Calculations on NaAl₅Ti₂O₁₂ (Pbam, #55) with r²SCAN yield a hole effective mass along c of 4.5 m_e, a hole eff. mass (b direction) of 12 m_e and an a-axis hole mass mh,a of 22 m_e.
With r2SCAN+rVV10, we obtain for Cs₃TeF (Pm3̄m, #221) an electron DOS effective mass of 0.70 m_e, a Nc at 300 K of 1.5e+19 per cm³, an energy of the next conduction band above the lowest one of 0.00 eV, a hole effective mass mp* of 1.2 m_e, a valence band DOS mass of 2.2 m_e and a VB effective density of states at 300 K of 8e+19 per cm³.
Calculations on Ag₂NbF₈ (C2/m, #12) with HSE yield a calculated Eg of 0.00 eV.
Calculations on C₇H₃N₂O₆Rb (C2/c, #15) with r2SCAN+rVV10 yield a V/N of 12.0 Å³/atom. In the lab, it shows a volume of 12.74 Å³/atom (293 K, diffraction).
Calculations on YAg₂SbS₄ (P2/m, #10) with r2SCAN shifted to the HSE06 gap yield a calculated offset of the absorption onset above the band gap of 0.93 eV, an absorption threshold for vertical transitions at α = 10 μm⁻¹ of 2.19 eV, a direct contribution to the absorption coefficient at 589 nm of 5.5 per μm and a maximum theoretical PV efficiency for a 0.5-micrometer-thick absorber (direct absorption only) of 10.1 %.
Calculations on Mn2TaAl (P4/mmm) with r²SCAN yield a first-neighbor distance r(Mn–Ta) of 2.68 Å and a first-neighbor distance r(Mn–Al) of 2.69 Å.
With r2SCAN+U, we obtain for TmFe₂O₄ (C2/m, #12) a daylight transmittance of a 10 nm film of 90 %, a hyperbolic window width of 1.02 eV and an absorptive part ε2 of the interband dielectric function averaged from 800 to 2500 nm of 0.05.
Calculations on LaPdAl₄ (Cmcm, #63) with r²SCAN (remark: metallic, and in good metals electrons carry most of the heat) yield a B/G ratio of 1.55, a P-wave velocity VP of 5.66 km/s, a shear sound velocity of 3.33 km/s, an average acoustic velocity of 3.69 km/s, a Debye temperature (ΘD) of 408 K and a κL,min of 0.95 W/mK.
Calculations on Sr₄CaO₅ (I4/m, #87) with r²SCAN yield a Ca NQCC (absolute value) of 1.75 MHz and a highest zero-field quadrupole resonance frequency of the Ca nuclei of 0.375 MHz.
Calculations on Ca3CdS4 (P4/mmm) with r²SCAN yield an electron DOS effective mass of 0.37 m_e, a Nc at 300 K of 5.7e+18 per cm³, an energy of the next conduction band above the lowest one of 0.58 eV, a hole effective mass mp* of 0.60 m_e, a valence band DOS mass of 2.2 m_e and a VB effective density of states at 300 K of 8.4e+19 per cm³.
With r²SCAN, we obtain for CaZrZn₂ (P4/mmm, #123) a first-neighbor distance r(Zr–Zn) of 2.86 Å and a first-neighbor distance r(Ca–Zn) of 3.17 Å.
With r²SCAN, we obtain for Ni₃Pt₄Zn (I4/mmm, #139) a compression modulus of 219 GPa.
With r²SCAN, we obtain for HfCuZn2 (Cmcm) a Cu NQCC (absolute value) of 6.29 MHz, a highest zero-field quadrupole resonance frequency of the Cu nuclei of 3.14 MHz, a zinc electric field gradient (Vzz) of 2.64 ×10²¹ V/m², an asymmetry parameter η of the Zn EFG tensor of 0.29, a Zn NQCC (absolute value) of 7.78 MHz and a highest zero-field quadrupole resonance frequency of the Zn nuclei of 2.30 MHz.
With r2SCAN+rVV10, we obtain for Cs₂PaS₃ (C2/m, #12) a size of the spin moment per protactinium atom with spin-orbit interaction included of 0.86 μB.
With r²SCAN, we obtain for HfTi₃N₄ (Pm3̄m, #221) a CIELAB lightness L* of 89, a CIE a* of -7, a b* of 52 and a chroma (C*ab) of 52.
With r²SCAN, we obtain for Sc₂GaAl (Pmma, #51) a N_3d(EF) of Sc in states/(eV·Sc atom) of 0.57, a N_4s(EF) of Ga in states/(eV·Ga atom) of 0.036, a N_4p(EF) of Ga in states/(eV·Ga atom) of 0.12 and a N_3p(EF) of Al in states/(eV·Al atom) of 0.10.